Calculations on iron antimonate (FeSbO4) (space group P2/c) with r²SCAN+U yield a formation energy of -1.63 eV per atom. Measurements on MgB2 (P6/mmm) find a volume of 9.68 Å³/atom (diffraction). Calculations on magnesium diboride (MgB2) (space group I41/amd) with r2SCAN yield a V/N of 9.3 Å^3/atom. With PBE, we obtain for CsBe2F5 (space group P31m) a volumetric mass density of 3.13 g cm⁻³, an energy relative to competing phases of 15 meV per atom and a cohesive energy (E_coh) of 4.93 eV per atom. Calculations on AlPtLa (space group Pbcm) with r2SCAN yield a V/N of 22.2 Å^3/atom. Calculations on Cs2NiSe4 (space group C2/m) with r²SCAN+rVV10 yield a V/N of 31.9 Å^3/atom. Calculations on Tc2Ba3O7 (space group I4/mmm) (transition: Néel) with r²SCAN fit to orders, Monte Carlo yield a Néel point from a spin-model fit to magnetic orders of 687 K. As measured, Mn0.5Cr0.5O2 (alloy, orthorhombically distorted rutile, CaCl2 type, Pnnm) has a saturation moment per atom of 0.107 μB. Calculations on manganese chromate (MnCrO4) (space group I41md) with r²SCAN+U yield a largest local moment of 2.66 μ_B, a volume magnetization μ_0M of 1.04 T, a Fermi-level spin polarization magnitude of 100 % and an energy of the lowest non-ferromagnetic order relative to the ferromagnetic state of 24.8 meV per magnetic atom. With r²SCAN+U, we obtain for TiFe3Li3O8 (space group R-3m) a computed band gap of 2.02 eV. Calculations on Ir4Ni4TaSi (space group P-4m2) with r2SCAN yield a computed band gap of 0.00 eV. With r2SCAN, we obtain for Y2NiIr (space group Amm2) a volumetric mass density of 8.54 g cm⁻³, a cohesive energy (E_coh) of 5.65 eV per atom and a DOS at the Fermi level of 0.59 per eV per atom. Calculations on HfRh3 (space group Pm-3m) with r2SCAN yield a volumetric mass density of 13.47 g cm⁻³, an energy relative to competing phases of -94 meV per atom, a cohesive energy (E_coh) of 6.45 eV per atom and a DOS at the Fermi level of 0.80 per eV per atom. Calculations on Pb3La3Ca2 (space group P63/mcm) with r2SCAN yield a magnetic moment of 0.12 μ_B/atom. With PBE, we obtain for Re3WZr2 (space group P63/mmc) a magnetic moment of 0.00 μ_B/atom. Calculations on GaInAg2Te4 (space group I-4) with r²SCAN+rVV10 yield a V/N of 31.8 Å^3/atom. Calculations on SrBaAsI (space group R3m) with r2SCAN yield a magnetic moment of 0.00 μ_B/atom. Calculations on FeCoF6 (space group P21/c) with r²SCAN+U yield a computed band gap of 2.47 eV.